{"compound": "SrHBr", "space_group": "No. 129", "measured": "volume 21.99 Å³/atom (diffraction)", "method": "PBE+D3(BJ)", "volume [Å³ per atom]": 21.2}
{"compound": "ordered Mg0.5Zn0.5O", "space_group": "No. 160", "system": "biaxially strained by -2.4% in the (0001) plane", "method": "DFT-PBEsol", "volume [Å³ per atom]": 11.5}
{"compound": "ordered PtMoSe0.5Te3.5", "space_group": "No. 6", "method": "rVV10", "volume [Å³ per atom]": 26.8}
{"compound": "Be", "space_group": "No. 136", "measured": "Be (P63/mmc): volume 8.11 Å³/atom (diffraction)", "method": "DFT-PBE", "volume [Å³ per atom]": 7.9}
{"compound": "V3O4", "space_group": "Fd-3m", "system": "-1.2% biaxial strain in the (001) plane", "method": "MACE-MPA-0 (machine-learned potential)", "volume [Å³ per atom]": 11.4}
{"compound": "Sr2SnTiO6", "space_group": "No. 225", "system": "at 15 gigapascals", "method": "DFT-PBE", "volume [Å³ per atom]": 12.0}
{"compound": "InSb-I", "measured": "volume 34.12 Å³/atom (diffraction)", "method": "DFT-PBE", "volume [Å³ per atom]": 36.5}
{"compound": "L10 MnGa", "space_group": "P4/mmm", "method": "optB88-vdW", "volume [Å³ per atom]": 13.5}
{"compound": "1T-PdTe2", "system": "ε_[1-100] = -2%, uniaxial", "measured": "unstrained PdTe2 (P-3m1): volume 23.90 Å³/atom (113 K, diffraction)", "method": "MACE-MPA-0 (machine-learned potential)", "volume [Å³ per atom]": 25.3}
{"compound": "Sc2InN3", "space_group": "No. 164", "system": "biaxially strained by +1% in the (0001) plane", "method": "CHGNet 0.3.0 (machine-learned potential)", "volume [Å³ per atom]": 12.1}
{"compound": "MoNbSe4", "space_group": "No. 187", "method": "PBE+D3(BJ)", "volume [Å³ per atom]": 20.4}
{"compound": "Hf3SiO8", "space_group": "No. 115", "method": "DFT-PBEsol", "volume [Å³ per atom]": 10.4}
{"compound": "SnO2", "space_group": "No. 186", "system": "biaxially strained by +4.5% in the (0001) plane", "measured": "unstrained SnO2 (P42/mnm): volume 11.92 Å³/atom (diffraction)", "method": "PBE+D3(BJ)", "volume [Å³ per atom]": 13.3}
{"compound": "Nb3Br8", "space_group": "R-3m", "measured": "volume 25.64 Å³/atom (diffraction)", "method": "PBE+D3(BJ)", "volume [Å³ per atom]": 25.2}
{"compound": "FeMg3S8", "space_group": "No. 148", "method": "DFT-PBEsol", "volume [Å³ per atom]": 16.8}
{"compound": "Rb2PNO6", "space_group": "Pm", "method": "AM05", "volume [Å³ per atom]": 19.9}